Calculated properties

nitratine (NNaO₃) by DFT-LDA (remark: doubtful) → hole effective mass (harmonic mean over directions) 6.580 m₀
CoNiO₆Ti₂ (space group R3, rhombohedral), +1% uniaxial deformation along [0001] by rigid-ion Morse (force field) → strain energy 0.789 meV/atom, σ (uniaxial, tension positive) 2.391 GPa
ordered MoS₀.₅Se₁.₅ (space group P3m1, trigonal), +1.5% shear deformation between [11̄00] and [112̄0] by PET-OMAD-S+D3(BJ) (machine-learned potential) → strain energy 0.934 meV/atom, shearing stress (τ) 1.098 GPa
ordered InAs₀.₅Sb₀.₅ (space group Cm, monoclinic) by PET-OMat-S (machine-learned potential) → V/N 26.4 Å^3/atom
Ba₂Hf₄O₁₂PbSr (space group I4/mmm, tetragonal), -1.6% uniaxial deformation along [100] by GGA-PBE → V/N 14.4 Å^3/atom
GaSb by r²SCAN → ν_VRH 0.247, HV (empirical estimate) 4.811 GPa, longitudinal sound speed in the polycrystalline material 4.149 km/s, polycrystalline shear wave velocity 2.405 km/s, θD from elastic constants 259.1 K; vs experiment: Poisson's ratio 0.248 (isotropic average of measured elastic constants), microindentation hardness 4.48 GPa, longitudinal speed of sound 4.26 km/s (298 K), transverse speed of sound 2.52 km/s, Debye temperature 266 K
rutile O₂Sn, (001)-plane biaxial strain: +3%, cell clamped out of plane by PBE0 → calculated electronic band gap 2.56 eV; vs experiment: unstrained O2Sn (P42/mnm): band gap 3.6 eV (300 K, optical)
MgSe₆Sn₂Zn₃ (space group P31m, trigonal) by HSE → calculated electronic band gap 0.77 eV
CrO₆Sr₂Zr (space group P4/mmm, tetragonal) by PET-OMat-S (machine-learned potential) → bulk modulus B0 153 GPa
Ca₂O₉SrTi₃ (space group Amm2, orthorhombic) by GGA-PBEsol → hole effective mass (harmonic mean over directions) 1.194 m₀
O₃Pb₂ (space group P2₁/c, monoclinic) by HSEsol → calculated electronic band gap 1.94 eV
K6O2BrI (space group P4/mmm) by DFT-LDA → electron effective mass 0.31 m₀
CaCo₂Ge₂ (space group I4/mmm, tetragonal) by r²SCAN → density of states N(E) averaged over approximately EF ± 0.2 eV 0.363 states/eV per atom
Al₂GaInO₆ (space group R3, rhombohedral) by SevenNet-0 (machine-learned potential) → Hill shear modulus 83.52 GPa, E_VRH 218.8 GPa, second-order elastic constant C11 337.6 GPa, second-order elastic constant C12 156.4 GPa, second-order elastic constant C13 111.5 GPa, second-order elastic constant C33 301.4 GPa
SnBr4 (space group P21/c), at 2 GPa by HSE06@PBE → calculated direct gap Eg,dir 3.400 eV
LaLu₂O₆Y (space group P4/mmm, tetragonal) by GGA-PBEsol (remark: without LO-TO splitting) → highest Γ-point phonon frequency 793 cm⁻¹